DFT results

Crystal; Symmetry; System; observed; Functional; Remark; Result
VTaCO; P-6m2; -; -; r²SCAN; -; "electronic DOS in a window of about ±0.2 eV centered on the Fermi energy 0.642 states/eV per atom; average Fermi velocity 3.105 10⁵ m/s"
indium gallium oxide (InGaO2); R-3m; -; -; PBEsol; -; "Voigt–Reuss–Hill shear modulus 74.61 GPa; VRH-averaged elastic modulus E 191.0 GPa; C11 256.0 GPa; C12 92.18 GPa; C13 57.67 GPa; C33 386.4 GPa"
AlBAs2; P-4m2; -; -; PBE; -; "Voigt–Reuss–Hill shear modulus 61.45 GPa; VRH-averaged elastic modulus E 149.8 GPa; highest phonon frequency at q = 0 for the cell used in the calculation 592.7 1/cm; Hill-averaged Poisson ratio 0.219; longitudinal sound velocity vl (polycrystalline) 6.378 km s⁻¹; transverse sound velocity vt of the polycrystalline aggregate 3.826 km s⁻¹"
fluorite-type AuGa2; -; under uniaxial strain of -1.2% in the [001] direction; -; PBEsol; -; "electronic DOS in a window of about ±0.2 eV centered on the Fermi energy 0.304 states/eV per atom; average Fermi velocity 11.25 10⁵ m/s; Drude plasma energy ħω_p averaged over directions 7.658 eV; in-plane Drude plasma frequency 7.692 eV; c-axis unscreened plasma energy 7.588 eV; direction-averaged ρλ 10.19 10⁻¹⁶ Ω m²"
Sn3GeO8; Immm; -; -; PBE; -; calculated bandgap 0.68 eV
intermetallic PtRuAgAl; F-43m; -; -; PBEsol; -; compression modulus 206 GPa
intermetallic W2Al3; I4/mmm; -; -; PBE; -; electronic DOS in a window of about ±0.2 eV centered on the Fermi energy 0.494 states/eV per atom
delafossite CuAlO2; R-3m; at 16 GPa; "CuAlO2 (R-3m) at ambient pressure: a = 2.863, c = 16.979 Å (diffraction); CuAlO2 (delafossite, R-3m) at ambient pressure: density 5.06 g/cm³"; PBEsol; -; "cell parameter a 2.758 angstrom; c 16.71 angstrom; crystallographic density Dx 5.543 g/cc; nearest-neighbor distance averaged over all atoms 1.831 angstrom; shortest Cu–neighbor distance in the first coordination shell 1.820 angstrom; maximum first-shell bond length around copper 1.820 angstrom"
calcium carbide (CaC6); Pm-3m; -; -; MACE-MPA-0 (machine-learned potential); -; formation enthalpy 1.33 eV/atom
indium gallium phosphide (InGaP2); P3m1; -; Ga0.5In0.5P (alloy, F-43m): band gap 1.9 eV (298 K, direct, random alloy (disordered Ga/In)); PBE; -; calculated minimum direct band gap 0.476 eV
alpha-Ti; P63/mmc; biaxially strained by -3.6% in the (0001) plane, cell otherwise fixed; -; GFN1-xTB (tight binding); without LO-TO splitting; ω_max(Γ) 325 1/cm
Mo; Im-3m; 2.5 GPa; "Mo (Im-3m) at ambient pressure: C44 109.2 GPa (single crystal, 273 K), Poisson's ratio 0.32, longitudinal speed of sound 6.29 km/s (293 K), transverse speed of sound 3350 m/s (298 K); Mo (bcc, Im-3m) at ambient pressure: Debye temperature 380 K (mean value)"; PBE; -; "C44 103.2 GPa; Hill-averaged Poisson ratio 0.306; longitudinal sound velocity vl (polycrystalline) 6.521 km s⁻¹; transverse sound velocity vt of the polycrystalline aggregate 3.445 km s⁻¹; Debye temperature from elastic wave velocities 458.4 K"
Nb4Si2CN; P-3m1; -; -; PET-MAD-S 1.6 (machine-learned potential); -; lowest zone-centre optic mode frequency (negative when imaginary) 115.5 1/cm
InBP2; P-4m2; -; -; PBEsol; -; "Voigt–Reuss–Hill shear modulus 55.70 GPa; VRH-averaged elastic modulus E 141.1 GPa; C11 177.4 GPa; C12 39.29 GPa; C13 70.24 GPa; C33 201.3 GPa"
anatase-type SnO2; -; -; SnO2 (P42/mnm): volume 11.91 Å³/atom (diffraction); TPSS; -; average volume per atom 14.0 Å³/atom
intermetallic AgTi; I41/amd; -; AgTi (P4/mmm): volume 17.17 Å³/atom (diffraction); MACE-MPA-0 (machine-learned potential); -; average volume per atom 17.4 Å³/atom